Calculated properties

| Formula | Space group | Case | Method | Remark | Result | experiment |
|---|---|---|---|---|---|---|
| α-NaS | P-62m | - | PBEsol | - | length of lattice vector a 7.610 Å; lattice parameter c 5.275 Å; density 2.073 g/cm^3; mean distance to the closest neighbouring atom 2.507 Å; closest atom–atom distance 2.132 Å | a = 7.629, c = 5.394 Å (X-ray rotation and powder photographs), density 2.01 g/cm³ (α, Na2O2 type) |
| HfPdO<sub>3</sub> (11-20) surface | R-3 | slab thickness = 5.5 Å | PBEsol | doubtful: the cells may differ in a second way, such as a distortion that only some of them made, so their differences needn't come from the stated change | electron affinity χ 5.07 eV | - |
| Pt2SSe2Te | Pm | Bi substituting for Te, 1 in 4 | PET-OMat-S (machine-learned potential) | doubtful: it includes the strain energy of another functional's geometry | substitution energy E<sub>sub</sub> 0.14 eV | - |
| In<sub>2</sub>NAs | R3m | neutral In vacancy (V<sub>In</sub>) (3-fold site), 52-atom supercell, elemental reference states | r2SCAN | doubtful | formation enthalpy 2.25 eV | - |
| wurtzite MgO | P63mc | neutral Mg vacancy, 36-atom cell | mBJ | - | M<sub>tot</sub> per cell 2 μ_B; largest local magnetic moment (spin contribution) 0.647 μ_B | - |
| CrTiO<sub>4</sub> (100) surface | Cmmm | slab thickness = 9.6 Å | optB88-vdW | doubtful: it includes the strain energy of another functional's geometry | γ<sub>surf</sub> 1.20 J/m2 | - |
| Rb4Cl3F | Pm-3m | - | SevenNet-0 (machine-learned potential) | - | E<sub>form</sub> -2.12 eV atom⁻¹ | - |
| tetratantalum hafnium pentacarbide | R-3m | - | MACE-MPA-0 (machine-learned potential) | - | E<sub>form</sub> -0.75 eV atom⁻¹ | - |
| CuNiY<sub>2</sub>Mg | Cmmm | - | PBEsol | - | density 5.363 g/cm^3; mean distance to the closest neighbouring atom 2.726 Å; length of lattice vector a 10.47 Å; b 10.68 Å; lattice parameter c 3.593 Å; mean bond length at the Cu site for 9-fold coordination 2.886 Å | - |
| cadmium(II) chloride | P-4m2 | - | PBE+D3(BJ) | - | calculated minimum vertical band gap 2.982 eV | CdCl2 (R-3m): band gap 6.4 eV (single crystal, near-normal-incidence reflectance) |
| K<sub>5</sub>RbF<sub>6</sub> | C2/m | - | PBE | doubtful: it includes the strain energy of another functional's geometry | excess enthalpy over a mechanical mixture of Fm-3m KF and Fm-3m RbF 4.409 meV/atom | - |
| MnCo<sub>2</sub>Ti | Fm-3m | - | revPBE | - | net magnetization 1.21 μB per atom | - |
| ordered In<sub>0.5</sub>Al<sub>0.5</sub>P<sub>0.5</sub>Sb<sub>0.5</sub> | P3m1 | neutral P-on-Al antisite defect (P<sub>Al</sub>), calculated in a cell of 36 atoms | r2SCAN | doubtful | M<sub>tot</sub> per cell 0.249 μ_B; largest local magnetic moment (spin contribution) 0.024 μ_B | - |
| Sn3PbS4 | Pm-3m | - | r2SCAN | doubtful: the cell and its end members may not have kept one structure | excess enthalpy over a mechanical mixture of Fm-3m PbS and Fm-3m SnS 6.653 meV/atom | - |
| Zr3CN | R3c | S substituting for C, 12.5% S | PBEsol | - | length of lattice vector a 5.691 Å; lattice parameter c 15.88 Å; avg. dopant–NN distance (6 neighbors) 2.455 Å; relative change in volume per atom 1.710 % | - |
| indium(III) phosphide (110) surface | - | slab thickness = 18.7 Å | r2SCAN | - | ionisation energy 5.41 eV | ionisation energy 5.69 eV (zincblende, (110) face, 300 K, photoemission) |